r2SCAN+rVV10 gives o-MgB₁₂C₂ a density of 2.73 g/cm^3, a decomposition energy (negative if stable) of -40 meV/atom and an atomisation energy per atom of 6.39 eV/atom. r²SCAN gives Ti₇LuN₈ in Fm3̄m a magnetic moment of 0.00 μB per atom. r²SCAN predicts that L21 SnNi₂Mg has a volume of 14.3 Å^3/atom. Experimentally, SnNi2Mg (Fm-3m) has a volume of 14.17 Å³/atom (diffraction). r²SCAN predicts that Zr3O3N2 in P-1 has a volume of 14.3 Å^3/atom. HSE06 predicts that SrLaAsTe in R3m has a theoretical band gap E_g of 1.32 eV. HSE06 gives MgCs₂SiS₄ in C2 a magnetic moment of 0.00 μB per atom. r²SCAN predicts that a W₇Ta(110) slab in Im3̄m has a surface energy per unit area of 3.47 J m-2. r2SCAN+rVV10 predicts that a Ga₄Au₃Ca(100) slab in P4/mmm has a surface energy per unit area of 1.09 J m-2. r²SCAN gives Zr₁₂Sn₂RuO₃₂P in I4̄2m a magnetic moment of 0.00 μB per atom. r²SCAN predicts that Sn₂TaTi₂C₂ in R3̄m has a rigidity modulus of 79.8 GPa and a modulus of elasticity of 202 GPa. r2SCAN+rVV10 predicts that an AlNaTe₂(110) slab in I4/mcm has a surface energy per unit area of 0.26 J m-2. r²SCAN gives SnPbBe₂₂Cu₂₀Ni₄ in P4mm a density of 6.75 g/cm^3, a decomposition energy (negative if stable) of 28 meV/atom and an electronic DOS g(E_F) of 0.28 per eV per atom. r²SCAN predicts that ScCu₂YS₄ in P2/m has a decomposition energy (negative if stable) of -6 meV/atom. r2SCAN+rVV10 gives SnAlLa₅BaO₂ in P4/mmm a surface energy of the most stable facet and termination of 0.38 J m-2 and an electron work function for the energetically most favorable surface orientation and termination of 2.00 eV. HSE06 gives KCu3Zr2O6 in C2/m a theoretical band gap E_g of 3.54 eV. r²SCAN predicts that a neutral Pd vacancy in PdPtIn2 in Fm-3m has a vacancy-induced change in total magnetic moment of 0.00 μB.